{"compound": "cubic lead hafnate", "method": "GGA-PBE", "volume [Å³ per atom]": 14, "expt.": "PbHfO3 (Pbam): volume = 14.12 Å³/atom (diffraction)"}
{"compound": "ScZnAlC₂", "space_group": "P4̄m2, No. 115", "system": "under an applied pressure of 1.5 GPa", "method": "GGA-PBEsol", "volume [Å³ per atom]": 13}
{"compound": "FeBN₂", "space_group": "P6̄m2, No. 187", "method": "rev-vdW-DF2", "volume [Å³ per atom]": 11}
{"compound": "MgBeO₂", "space_group": "P3m1, No. 156", "method": "DFT-LDA", "volume [Å³ per atom]": 9}